## D03 triiron aluminide
vdW-DF-cx results
shear modulus of a randomly oriented polycrystal: 84.8 GPa
polycrystalline elastic modulus E: 222 GPa
isotropic Poisson's ratio: 0.306
elastic modulus C<sub>11</sub>: 236 GPa
elastic modulus C<sub>12</sub>: 168 GPa
elastic modulus C<sub>13</sub>: 168 GPa
measured: Young's modulus 141 GPa, C11 179 GPa (sound velocities), C12 131 GPa (298 K)

## chalcopyrite cadmium tin arsenide
rev-vdW-DF2 results
lattice constant a: 6.168 Å
cell parameter along the c axis: 12.100 Å
measured: a = 6.093, c = 11.936 Å (chalcopyrite, 300 K)

## greenockite (cadmium sulfide), structure relaxed with r2SCAN+rVV10
r2SCAN+rVV10 with independent particles and G0W0's gap, where absorption reaches 1 per μm results
computed optical energy gap: 2.51 eV
measured: band gap 2.41 eV (wurtzite, 300 K)

## CuHgSe<sub>2</sub>O<sub>6</sub> [P2<sub>1</sub>/c]
HSE06+D3 results
remark: in its own antiferromagnetic order
magnetic moment per atom: 0.00 μB/atom

## minium (red lead)
MS2 results
V/N: 18.6 Å^3/atom
measured: volume 18.20 Å³/atom (293 K, diffraction)

## tetragonal pentamolybdenum trisilicide, structure from r2SCAN relaxation
RPA results
cohesive energy E<sub>coh</sub>: 6.00 eV per atom

## alpha-potassium lutetium tungstate
r2SCAN+D4 results
remark: the highest of several in any direction
longitudinal optical phonon frequency at the Γ point: 948 cm-1

## perovskite yttrium orthoferrite
HSEsol results
remark: in its own antiferromagnetic order
magnetic moment per atom: 0.00 μB/atom

## ZnTmCsTe<sub>3</sub> [Cmcm]
B3LYP results
remark: 4f levels left out
computed minimum direct band gap: 2.59 eV

## Li2B4O7 [I41cd]
r2SCANh results
V/N: 8.9 Å^3/atom
measured: volume 8.85 Å³/atom (diffraction)

## dicalcium nitride [R-3m]
r2SCANh results
V/N: 24.0 Å^3/atom
measured: volume 24.02 Å³/atom (298 K, diffraction)

## spinel manganese ferrite
HSE06+D3 results
remark: D3 may have made this false
V/N: 10.8 Å^3/atom
measured: volume 10.96 Å³/atom (diffraction)

## hexagonal MnPtGa [P63/mmc]
revTPSS results
ΔH<sub>f</sub>: -0.50 eV per atom

## skutterudite iridium triarsenide
PBE results
ΔH<sub>f</sub>: -0.42 eV per atom

## sodium tungstate [Fd-3m]
r2SCAN results
V/N: 13.5 Å^3/atom
measured: volume 13.59 Å³/atom (298 K, diffraction)

## Ni2P [P-62m]
revPBE results
lattice constant a: 5.904 Å
cell parameter along the c axis: 3.397 Å
measured: a = 5.873 Å (Fe2P type, XRD)

## cadmoindite (cadmium indium sulfide), structure from r2SCAN relaxation
G0W0 from r2SCAN, plus r2SCAN's shift by spin-orbit coupling results
computed minimum direct band gap: 2.47 eV
measured: smallest direct gap 2.62 eV (spinel, 300 K, allowed transition, optical)

## orthorhombic SiP [Cmc21]
SCAN results
computed minimum direct band gap: 1.76 eV
measured: band gap 1.71 eV

## chromium(III) oxychloride [Pmmn]
r2SCAN results
cohesive energy E<sub>coh</sub>: 4.56 eV per atom

## ZnMoO4 [P-1]
PBE0 results
computed band-gap energy: 6.08 eV
measured: optical gap 3.96 eV (roughly, as the cut-off of a 2 mm thickness, at an unstated temperature, by optical transmission, on a single crystal)

## barium manganite [P6<sub>3</sub>mc]
RPBE results
lattice constant a: 5.851 Å
cell parameter along the c axis: 4.913 Å
measured: a = 5.7, c = 4.816 Å (powder X-ray diffraction)

## strontium nitrate [Pa-3]
r2SCAN0 results
lattice constant a: 7.740 Å
measured: a = 7.781 Å (293 K, diffraction)

## Ta<sub>2</sub>Mn<sub>3</sub>O<sub>8</sub> [I4<sub>1</sub>/a]
r2SCAN results
computed band-gap energy: 2.27 eV

## Sc5Ge3 [P63/mcm]
BLYP results
lattice constant a: 8.029 Å
cell parameter along the c axis: 6.016 Å
measured: a = 7.94, c = 5.88 Å (hexagonal)

## calcium fluoride [Fm-3m]
OFR2 results
V/N: 13.2 Å^3/atom
measured: volume 13.59 Å³/atom (diffraction)

## monazite-type strontium selenate
HSE06 results
computed minimum direct band gap: 6.07 eV

## BaAl4Se7 [Pc]
PBE results
computed minimum direct band gap: 2.47 eV

## palladium hydride [Fm-3m]
HSE06 results
B<sub>0</sub>: 188 GPa
measured: bulk modulus 130 GPa (298 K, DAC XRD compression)

## antifluorite sodium telluride
HSE06 results
V/N: 32.3 Å^3/atom
measured: volume 32.42 Å³/atom (diffraction)

## CrF2 [P21/c]
r2SCANh results
lattice constant a: 3.566 Å
lattice parameter b: 4.668 Å
cell parameter along the c axis: 5.512 Å
crystallographic angle β: 122.07 deg
measured: a = 3.513, b = 4.713, c = 5.565 Å (293 K, powder XRD, on the paper's own axes)

## CuN3 [I41/a]
vdW-DF-cx results
V/N: 11.7 Å^3/atom

## Rb3Ti3O(PO4)3(P2O7) [Pca21]
PBEsol results
lattice constant a: 18.379 Å
lattice parameter b: 6.317 Å
cell parameter along the c axis: 14.859 Å
measured: a = 18.297, b = 6.304, c = 14.794 Å (orthorhombic, single crystal, 296.15 K, single-crystal XRD, on the paper's own axes)